DFT results

compound  space group  system  theory  remark  result  expt.
ordered PbSn3Se3.5S0.5  Cm  -  r²SCANh  -  calculated lowest direct bandgap 1.309 eV  -
Be1 Hg3 S4  P-43m  (001)-plane biaxial strain: +1.2%  M06-SX  -  calculated lowest direct bandgap 1.640 eV  -
O2 Ti1  P3121  -  GLLB-SC  -  calculated lowest direct bandgap 5.991 eV  O2 Ti1 (anatase, I41/amd): smallest direct gap 3.5 eV
O1 Zn1  R3m  (10-10) plane strained biaxially by -3%, remaining dimensions unchanged  DFT-HSE06  -  calculated lowest direct bandgap 2.516 eV; strain energy E_s 23.79 meV per atom; direction-averaged in-plane stress σ_ip (positive for tension) -10.83 GPa  unstrained O1 Zn1 (P63mc): band gap 3.2 eV (bulk)
InWN3  Pmc21  +1% biaxial strain in the (001) plane  r²SCANh  -  calculated lowest direct bandgap 1.978 eV; median energy of optical excitations 4.705 eV  -
Bi2 Ca4 O1  I4/mmm  +2.4% shear deformation between [001] and [100]  vdW-DF-C09  -  calculated lowest direct bandgap 1.133 eV  -
C24H16N2  P21/c  -  HSE06+D3(BJ)  -  calculated lowest direct bandgap 2.387 eV; hole effective mass (harmonic mean over directions) 3.059 m₀  -
Ca1 Pb4 Se3 Te2  Cm  -  DFT-HSE06  -  calculated lowest direct bandgap 1.519 eV  -
Zn6TeS5  P31m  -  DFT-HSE06  -  calculated lowest direct bandgap 2.964 eV; hole effective mass (harmonic mean over directions) 0.448 m₀  -
Ag2 Ra1 S4 Si1  I222  +1.2% shear deformation between [010] and [001]  DFT-HSE06  -  calculated lowest direct bandgap 2.739 eV; hole effective mass (harmonic mean over directions) 0.514 m₀; strain energy E_s -0.188 meV per atom; shear stress component 0.228 GPa  -
Ag1 Cu1 S1  Cmcm  -  DFT-HSE06  -  calculated lowest direct bandgap 0.837 eV  Ag1 Cu1 S1 (room-temperature orthorhombic (beta), Cmc21): band gap 0.9 eV (optical diffuse reflectance)
Hg1 Mg4 Pb1 Se4 Te2  Cm  (010)-plane biaxial strain: +1.5%  DD-RSH-CAM  -  calculated lowest direct bandgap 2.281 eV  -
Hf2 O8 Sr2 Zr1  C2/m  same cell size and shape as Ba2Hf2ZrO8  DFT-PBEsol  -  calculated lowest direct bandgap 4.221 eV  -
ordered Mg0.5Hg0.25Zn0.25Se  R3m  -  DFT-HSE06  -  calculated lowest direct bandgap 1.536 eV  -
Au1 P2 Sc1 Se6  P-31c  -  DFT (LDA)  -  calculated lowest direct bandgap 0.865 eV  -
Cl4 H2 Si2  P21/c  external pressure of 4 GPa  HSE06+D3  -  calculated lowest direct bandgap 5.752 eV  -
PAt3  R-3  -  vdW-DF2  doubtful: it relaxed to a cell whose proportions differ from the given one's by over 8%  calculated lowest direct bandgap 1.447 eV  -
ordered Na0.8Li0.2I  R-3m  -  GW (G0W0@r²SCAN)  -  calculated lowest direct bandgap 5.983 eV  -
Ba2 O5 Y2  P21/c  -  DFT-HSE06  doubtful: the cell's symmetry or starting geometry may have kept it from a lower structure  calculated lowest direct bandgap 4.238 eV; median energy of optical excitations 9.489 eV  -
C14H4Se12  P-1  on the lattice of C14H4S12  rVV10  -  calculated lowest direct bandgap 0.608 eV  -
F2 O9 Pb2 Ti4  C2/m  -  PBE0  -  calculated lowest direct bandgap 4.777 eV  -
Na2Nb2Se3Te  P3m1  -  WC  -  calculated lowest direct bandgap 0.942 eV  -
Cd1 Mg2 Se4 Sn1  C2/m  (010)-plane biaxial strain: +1.5%  evGW0@r²SCAN  -  calculated lowest direct bandgap 2.354 eV  -
I2 Sn1  Pnma  -  DFT-HSE06  -  calculated lowest direct bandgap 2.681 eV  I2 Sn1 (layered 2H-PbI2 type (1T) monolayer, P-3m1): band gap 2.9 eV (monolayer, film, scanning tunnelling spectroscopy)